Simulation summary

According to HSE03, a sheet of In3GaS4 (+0.5% biaxial strain in its plane) has a calculated smallest direct gap of 2.729 eV.
According to GFN1-xTB (tight binding), GeSi3 (P3m1) (+2% biaxial strain in the (10-10) plane, other dimensions held) has a calculated bandgap of 0.33 eV.
According to DFT-PBE, monoclinic NNi₃Ru (C2/m) has a V/N of 10.8 Å³/atom.
According to DFT-PBE, cubic Co₂GaMg₃ (Fd3̄m) has a largest single-site spin moment (m_max) of 0.390 μB.
According to RPBE, rhombohedral AlN₂Sc (R3̄m) (remark: doubtful: it includes the strain energy of another functional's geometry) has a ΔEf of -1.51 eV per atom.
According to DFT-PBEsol, rock salt indium mononitride (Fm3̄m) (using the ScN cell parameters) has a VRH Poisson's ratio of 0.292, a longitudinal acoustic velocity (polycrystalline average) of 7.214 km/s, a transverse acoustic velocity vT in polycrystalline form of 3.907 km/s and a Debye temperature ΘD from the average sound velocity of 581.5 K. Measurements on unstrained InN (P63mc) find a Debye temperature of 660 K (calorimetric, fit over narrow temperature range, heat capacity Debye fit).
According to DFT-PBEsol, orthorhombic AsNb₆P₅ (Imm2) (+0.8% strain applied along the [010] axis) has a V/N of 15.8 Å³/atom.
According to DFT-PBE, rhombohedral BiLi₆NaO₆ (R3̄m) has a calculated bandgap of 1.40 eV.
At the MACE-MPA-0 (machine-learned potential) level, Ta3AlC2 (P63/mmc) (+3.6% biaxial strain in the (0001) plane) shows a strain energy Es of 45.31 meV/atom and an average of the two in-plane principal stresses (tension taken as positive) of 14.51 GPa.
At the DFT-PBE level, orthorhombic BaNiTl₄ (Pmma) shows a net spin moment of 0.00 μB/atom.
At the PET-OMat-S (machine-learned potential) level, In2GaAs3 (Imm2) (+2.25% shear strain between [001] and [100]) (remark: without LO-TO splitting) shows a top zone-centre optical mode of 233 cm^-1.
According to DFT-PBE, SrAsFeMnO6 (R3) (remark: not the ground state) has a density of 4.984 g/cm3, a mean nearest-neighbour distance of 1.951 Å, an a-axis lattice constant of 5.542 Å, a c-axis lattice parameter of 13.88 Å and an average distance from the As site to its 6 nearest neighbors of 2.305 Å.
At the DFT-PBE level, GaAl2N3 (Pm) shows an a-axis lattice constant of 5.446 Å, a unit-cell edge length b of 3.149 Å, a c-axis lattice parameter of 7.708 Å, a density of 4.164 g/cm3, a mean nearest-neighbour distance of 1.913 Å and an interaxial angle β in the conventional cell of 90.11 °.
According to DFT-PBEsol, rhombohedral bismuth chromite (BiCrO₃) (R32) (-3% strain along the [0001] axis, no transverse cell relaxation) has a largest single-site spin moment (m_max) of 2.348 μB, a strain energy Es of 5.151 meV/atom and an axial stress under uniaxial loading (tensile positive) of -4.290 GPa. As measured, unstrained BiCrO3 (monoclinic distorted perovskite, C2/c) has an ordered moment of 2.55 μB (powder, for Cr, neutron diffraction).
According to DFT-PBE, rutile vanadium(IV) oxide (-1.2% strain applied along the [001] axis) has a net spin moment of 0.33 μB/atom.
At the DFT-PBEsol level, tetragonal CHfNTi (P4/mmm) (+0.8% strain applied along the [001] axis) shows an average strain perpendicular to the loading direction of -0.137 %.
At the LDA (VWN) level, cubic Mn₄NbTa (F4̄3m) shows a calculated bandgap of 0.00 eV.
At the DFT-PBEsol level, BaZrO2Cl2 (P4mm) (at 16 GPa) shows an a-axis lattice constant of 3.681 Å, a c-axis lattice parameter of 6.876 Å, a density of 5.909 g/cm3, a mean nearest-neighbour distance of 2.384 Å, a shortest Zr–neighbor distance in the first coordination shell of 2.049 Å and a distance from Zr to its farthest first-shell neighbor of 2.049 Å.
At the r2SCAN+D3(BJ)-ATM level, trigonal NbO₆Zr₂ (P3̄m1) shows a calculated bandgap of 0.00 eV.
According to DFT (r2SCAN), orthorhombic BaCr₂O₉Ti₂ (Pmmn) has a net spin moment of 0.29 μB/atom.
According to PBE0, strontiofluorite (strontium difluoride) ((001) plane strained biaxially by -0.75%) has a calculated bandgap of 9.85 eV.
At the DFT (LDA) level, monoclinic Ge₄Sn₃Te₇ (C2/m) (remark: doubtful: it includes the strain energy of another functional's geometry) shows a ΔEf of -0.14 eV per atom.
At the PBE+D3(BJ) level, tetragonal iron diiodide (FeI₂) (P4/mmm) (using the CuI₂ cell parameters) shows a mean nearest-neighbour distance of 2.593 Å and an average distance from the Fe site to its 4 nearest neighbors of 2.593 Å.
According to DFT-PBE, rhombohedral Ge₃Hf₄Sn (R3m) has a ΔEf of -0.41 eV per atom.